| Crystal | Symmetry | Case | measured | Functional | Remark | Average volume per atom [Å³ per atom] |
|---|---|---|---|---|---|---|
| BiCuAg | No. 139 | ε_[100] = -1.2%, uniaxial | - | LDA | - | 19 |
| In₂WOF₅ | No. 107 | under an applied pressure of 6 GPa | - | r²SCAN | - | 15 |
| HfSn2TiS8 | C2/m | - | - | PBEsol | - | 22 |
| ordered In₀.₄Sc₀.₆N | No. 160 | - | - | MACE-MPA-0 (machine-learned potential) | - | 15 |
| Sr₃C | No. 67 | under an applied pressure of 2 GPa | - | optB88-vdW | - | 33 |
| TaPd₃TeSe₇ | No. 6 | ε_[001] = -2.4%, uniaxial | - | rVV10 | - | 23 |
| Pd₂Nb₂GeSi | No. 26 | - | - | PBEsol | - | 15 |
| V₂FeS₄ | No. 12 | - | - | r²SCAN | doubtful | 16 |
| C₁₈H₁₆S₂ | No. 14 | under an applied pressure of 3 GPa | C18H16S2 (P21/c) at ambient pressure: volume 10.58 Å³/atom (300 K, diffraction) | HSE06+D3(BJ) | doubtful: the cell isn't fully relaxed | 8 |
| GdAgOSe | P4/nmm | - | - | r²SCAN | - | 19 |
| Ni3C | P6322 | - | - | LDA | - | 9 |
| MnS₆F₂ | No. 12 | biaxial ε∥ = -1.2%, (010) plane | - | r²SCAN+rVV10 | - | 18 |
| Al₅Ag₃ | No. 8 | biaxial ε∥ = +2%, (001) plane | - | PBEsol | - | 17 |
| Ga₆MoNb | No. 123 | - | - | r²SCAN | - | 15 |
| Cd₃SSeTe | No. 44 | - | - | Stillinger-Weber (force field) | - | 29 |
| rhombohedral BS | - | - | - | rev-vdW-DF2 | - | 14 |
| Al₄NiPt₂ | No. 166 | - | - | PET-OMat-S (machine-learned potential) | - | 15 |
| wurtzite InAs | P63mc | +2% uniaxial strain along [0001] | unstrained InAs (F-43m): volume 27.79 Å³/atom (diffraction) | optB88-vdW | - | 30 |
| L12 SnNi₃ | - | biaxial ε∥ = -0.5%, (001) plane | unstrained SnNi3 (Pm-3m): volume 13.03 Å³/atom (diffraction) | r²SCAN | - | 13 |
| L12 AlNi₃ | - | ε_[111] = +0.8%, uniaxial | - | EAM (force field) | - | 11 |
| PbGeAs₂ | No. 122 | under an applied pressure of 1 GPa | - | PET-OMAD-S (machine-learned potential) | - | 25 |
| ZnHg₂Mg₂Te₅ | No. 160 | ordered R3m structure with 12% unlike-atom pairs | - | PBEsol | - | 33 |
| Cu₃Ti₂ | No. 129 | biaxial ε∥ = +1.2%, (001) plane | unstrained Cu3Ti2 (P4/nmm): volume 13.67 Å³/atom (diffraction) | PBEsol | - | 13 |
| ordered Ga₀.₆₂₅Al₀.₃₇₅As | No. 8 | - | - | GFN1-xTB (tight binding) | - | 23 |
| C₂H₇N₃O₂ | No. 2 | biaxial ε∥ = +2.4%, (010) plane | unstrained C2H7N3O2 (P-1): volume 7.98 Å³/atom (293 K, diffraction) | MACE-MPA-0+D3(BJ) (machine-learned potential) | - | 9 |
| MgTe | No. 136 | ε_[100] = +0.5%, uniaxial | unstrained MgTe (P63mc): volume 32.42 Å³/atom (diffraction) | PET-OMat-S (machine-learned potential) | - | 36 |
| Sn₃MgC₄N₈ | No. 166 | - | - | PET-MAD-S 1.6 (machine-learned potential) | - | 15 |
| Cs4SnO4 | C2/m | - | Cs4SnO4 (P21/c): volume 25.88 Å³/atom (diffraction) | r²SCAN | - | 26 |
| AlFe₈Ti₃ | No. 156 | - | - | PBEsol | - | 12 |
| Mn₃Se₄ | No. 176 | - | - | PET-OMat-S (machine-learned potential) | - | 22 |
| Mo₂Zr₂CN₃ | No. 44 | ε_[010] = -0.5%, uniaxial | - | SevenNet-l3i5 (machine-learned potential) | - | 12 |
| Al₄NiY₂Si₂ | No. 139 | - | - | PBEsol | - | 18 |